DFT results

When Ruddlesden-Popper Ba₂O₄Zr is calculated with optB88-vdW, the volume is 17.4 Å³/atom. In experiments on it, the volume is 17.16 Å³/atom (diffraction). We ran PET-OMat-S (machine-learned potential) on MoN₈Nb₇ [Pmm2, No. 25] and found that its volume is 10.8 Å³/atom. When Pb₄S₄SeSn [R3m, No. 160] (-1.6% isotropic strain within the (112̄0) plane) is calculated with SevenNet-l3i5 (machine-learned potential), the volume is 26.8 Å³/atom. When monoclinic HfO₂ [P2₁/c, No. 14] is calculated with GGA-PBE, the volume is 11.7 Å³/atom. When it is measured, the volume is 11.53 Å³/atom (diffraction). When ordered Ge₀.₉Si₀.₁ [I4̄m2, No. 119] is calculated with GFN1-xTB (tight binding), the volume is 24.1 Å³/atom. When Al₂CuNi [P4/mmm, No. 123] is calculated with GGA-PBEsol, the volume is 12.2 Å³/atom. When RuCoIrPtSi8 [Pmm2] (-1.2% biaxial strain in the (001) plane) is calculated with r²SCAN, the volume is 14.5 Å³/atom. We ran GFN1-xTB (tight binding) on SnGe9 [Imm2] (at 2 GPa) and found that its volume is 24.3 Å³/atom. We ran PET-OMat-S (machine-learned potential) on rutile ZnF2 [P42/mnm] and found that its volume is 12.2 Å³/atom. When it is measured, the volume is 11.55 Å³/atom (diffraction). When OsPTi [P6̄2m, No. 189] is calculated with vdW-DF2, the volume is 15.0 Å³/atom. We ran GFN1-xTB (tight binding) on ordered Si₀.₅Ge₀.₅ [Cc, No. 9] and found that its volume is 23.1 Å³/atom. We ran GGA-PBE on Cr₃Li₂MnO₈ [P6₃mc, No. 186] and found that its volume is 9.7 Å³/atom.